Simulation summary

palladium(II) iodate in #61 | HSEsol | volume: 14 Å³/atom; vs measured: volume 14.76 Å³/atom (293 K, diffraction)
RbPSe6 in #29 | optB86b-vdW | volume: 28 Å³/atom; vs measured: volume 28.92 Å³/atom (293 K, diffraction)
trichromium silicide in #223 | r²SCAN+D3 | volume: 11 Å³/atom; vs measured: volume 11.81 Å³/atom (diffraction)
OsCa3LiO6 in #167 | LAK | volume: 12 Å³/atom; vs measured: volume 12.17 Å³/atom (290 K, diffraction)
cubic double perovskite barium zinc tungstate | GGA-PBE | volume: 14 Å³/atom; vs measured: volume 13.37 Å³/atom (diffraction)
Pb4V2O21Se6 in #43 | revTPSS | volume: 16 Å³/atom; vs measured: volume 15.07 Å³/atom (296 K, diffraction)
HfB2O5 in #14 | DFT-LDA | volume: 8 Å³/atom
SmPd2Al3 in P6/mmm | r²SCAN+rVV10 | volume: 18 Å³/atom; vs measured: volume 17.76 Å³/atom (diffraction)
perovskite potassium zinc trifluoride | GGA-PBE | volume: 14 Å³/atom; vs measured: volume 13.29 Å³/atom (diffraction)
AlB2-type TaB2 in P6/mmm | PET-OMATPES (a learned potential that was trained on r²SCAN), at its own relaxed structure and not DFT's | volume: 9 Å³/atom; vs measured: volume 8.98 Å³/atom (diffraction)
wurtzite-stannite CdCu2SiS4 | OFR2 | volume: 19 Å³/atom; vs measured: volume 19.24 Å³/atom (diffraction)
NaH in Fm-3m | SCAN | volume: 13 Å³/atom; vs measured: volume 14.53 Å³/atom (diffraction)